## V2Al in Cmcm
PBEsol results
volume per atom: 13.6 Å3/atom

## rhombohedral CoPd<sub>3</sub> in R-3m, No. 166, at 10 GPa
MEAM (force field) results
volume per atom: 13.4 Å3/atom

## triclinic Cu<sub>4</sub>ZnCdSi<sub>2</sub>S<sub>4</sub>Se<sub>4</sub> in P1, No. 1, -1% uniaxial strain along [010]
PBEsol results
volume per atom: 19.6 Å3/atom

## tetragonal Mg<sub>2</sub>ZrRh<sub>4</sub>Ge in P4/mmm, No. 123
r²SCAN results
volume per atom: 15.0 Å3/atom

## C6H8As2O4 in P21/c
rVV10 results
volume per atom: 11.0 Å3/atom

## triclinic SiCP<sub>2</sub> in P1, No. 1
r²SCAN results
volume per atom: 16.0 Å3/atom

## orthorhombic Hf<sub>5</sub>In<sub>3</sub> in Cmmm, No. 65
HSE06 results
volume per atom: 21.9 Å3/atom

## Sc4Co in I4/m
r²SCAN results
volume per atom: 21.0 Å3/atom

## monoclinic CuAgZnSiSe<sub>2</sub>Te<sub>2</sub> in C2, No. 5
HSE06 results
volume per atom: 25.6 Å3/atom

## In2AlPAs2 in P3m1
MS1 results
volume per atom: 25.9 Å3/atom

## orthorhombic RhSn<sub>2</sub> in Cmce, No. 64, -2% uniaxial strain along [100]
HSE06 results
volume per atom: 20.1 Å3/atom
measured: unstrained RhSn2 (I4/mcm): volume = 19.25 Å³/atom (diffraction)

## orthorhombic MgPbS<sub>2</sub> in Pmc2<sub>1</sub>, No. 26
r²SCAN results
volume per atom: 27.9 Å3/atom

## rhombohedral Sr<sub>2</sub>In<sub>3</sub>GaO<sub>8</sub> in R-3m, No. 166
PBEsol results
volume per atom: 14.4 Å3/atom

## CaNi2Al in P4/mmm
HSE06 results
volume per atom: 15.4 Å3/atom

## orthorhombic Ga<sub>4</sub>NP<sub>2</sub>As in Pmm2, No. 25
SevenNet-l3i5 (machine-learned potential) results
volume per atom: 18.7 Å3/atom

## orthorhombic MgMnO<sub>3</sub> in Cmcm, No. 63
MACE-MPA-0 (machine-learned potential) results
remark: not the ground state
volume per atom: 14.3 Å3/atom

## tetragonal KAlSe<sub>2</sub> in I4/mcm, No. 140, -2.4% biaxial strain in the (001) plane
revTPSS results
volume per atom: 25.0 Å3/atom

## monoclinic CsK<sub>2</sub>Ag<sub>3</sub>C<sub>6</sub> in C2/m, No. 12
r²SCAN results
volume per atom: 26.4 Å3/atom

## A15 V<sub>3</sub>Pd
r²SCAN results
volume per atom: 13.7 Å3/atom
measured: volume = 14.07 Å³/atom (diffraction)

## trigonal Mg<sub>2</sub>Hg<sub>6</sub>S<sub>5</sub>Se<sub>3</sub> in P3m1, No. 156
r²SCAN results
volume per atom: 26.5 Å3/atom

## tetragonal barium molybdate, +1.5% biaxial strain in the (001) plane
r²SCAN results
volume per atom: 17.0 Å3/atom
measured: unstrained BaMoO4 (I41/a): volume = 16.67 Å³/atom (298 K, diffraction)

## rhombohedral Sn<sub>3</sub>GeSe<sub>4</sub> in R3m, No. 160, +0.5% uniaxial strain along [0001]
PBEsol results
volume per atom: 25.9 Å3/atom

## tetragonal ScPdSb<sub>2</sub> in P4/nmm, No. 129
r²SCAN results
volume per atom: 21.6 Å3/atom

## tetragonal TiZnPt<sub>10</sub>P<sub>2</sub> in I4/mmm, No. 139
r²SCAN results
volume per atom: 15.1 Å3/atom